1. tetragonal BiIn4Sb3 [P-4m2, No. 115]: SevenNet-0+D3(BJ) (machine-learned potential) bulk modulus K 41 GPa
2. beta-GaSe [P63/mmc]: rev-vdW-DF2 bulk modulus K 29 GPa; vs measured: GaSe (P-6m2): bulk modulus = 28.6 GPa (the Reuss average, which is a lower bound, from measured elastic constants)
3. Mg2SSe [P-4m2]: PBEsol bulk modulus K 53 GPa
4. hexagonal O2Si [P6222, No. 180]: PBE bulk modulus K 135 GPa; vs measured: bulk modulus = 54 GPa (high quartz, high-temperature phase)
5. hexagonal Na2Se [P63/mmc, No. 194]: PBE+D4 bulk modulus K 27 GPa
6. trigonal Ge2Ni7Si2 [P3m1, No. 156]: PET-OMat-S (machine-learned potential) bulk modulus K 175 GPa
7. cubic NTi [Fm-3m, No. 225], same cell size and shape as InN: r2SCAN bulk modulus K 63 GPa; vs measured: unstrained NTi (rock-salt, Fm-3m): bulk modulus = 318 GPa
8. hexagonal CuO [P63mc, No. 186]: LDA bulk modulus K 163 GPa
9. cubic Mg3Sb [Pm-3m, No. 221]: PBEsol bulk modulus K 45 GPa
10. cubic ordered Sn0.875Si0.125 [P-43m, No. 215]: GFN1-xTB (tight binding) bulk modulus K 61 GPa
11. tetragonal Al3As2Sb [I-4m2, No. 119]: PBEsol bulk modulus K 65 GPa
12. monoclinic BaBi4O12Sr [P2/m, No. 10]: MACE-MPA-0+D3(BJ) (machine-learned potential) bulk modulus K 64 GPa